Calculated properties

According to PBEsol, CrZn (space group P4/nmm) (spins up-down-up-down) has a volume of 12.5 Å³/atom.

At the PET-MAD-S 1.6 (machine-learned potential) level, CdHgSeTe (space group P4/nmm) shows a volume of 26.1 Å³/atom.

At the r2SCAN+D3(BJ) level, CAsF₅N₂OS₂ (space group P2₁/c, monoclinic) shows a volume of 14.1 Å³/atom. In the lab, it shows a volume of 14.87 Å³/atom (diffraction).

According to HSE06, WMoO₆ (space group P3m1, trigonal) (P3m1 atomic arrangement with 67% mixed pairs) has a volume of 14.0 Å³/atom.

At the r2SCAN level, MgLa₃O (space group Pm3̄m, cubic) (ε_[001] = +1%, uniaxial) shows a volume of 27.0 Å³/atom.

According to MS-PBEl, InScPt₂Ga₂ (space group P3̄m1, trigonal) has a volume of 17.2 Å³/atom.

At the r2SCAN level, Na2LiCoH6 (space group Fm-3m) shows a volume of 8.6 Å³/atom.

At the r2SCAN level, Ga₄Al₄AsPSb₆ (space group Cm, monoclinic) (at 3 gigapascals) shows a volume of 26.1 Å³/atom.

At the HSE06 level, ScNbNi₄Al₂ (space group P6̄m2, hexagonal) shows a volume of 13.8 Å³/atom.

At the PET-OMat-S (machine-learned potential) level, In₂GaSbN₄ (space group Amm2, orthorhombic) shows a volume of 15.2 Å³/atom.

According to BEEF-vdW, 4Hc-TaSe₂ (space group P6₃mc, hexagonal) has a volume of 24.0 Å³/atom. Measurements on it find a volume of 21.75 Å³/atom (diffraction).

At the SevenNet-l3i5 (machine-learned potential) level, Y₂NiPtGa₄Al₈ (space group I4/mmm, tetragonal) shows a volume of 18.0 Å³/atom.

At the MACE-MPA-0+D3(BJ) (machine-learned potential) level, C₁₀H₁₀O₄Te₂ (space group P1̄, triclinic) (at 1 gigapascals) shows a volume of 11.2 Å³/atom.

At the r2SCAN level, Cd₄MgHgBe₂Te₈ (space group Imm2, orthorhombic) shows a volume of 31.7 Å³/atom.

At the r2SCAN level, Ba₂Y₂O₅ (space group C2/m, monoclinic) shows a volume of 17.4 Å³/atom.

At the SevenNet-l3i5 (machine-learned potential) level, NiPd₂In₃ (space group P3m1, trigonal) shows a volume of 19.5 Å³/atom.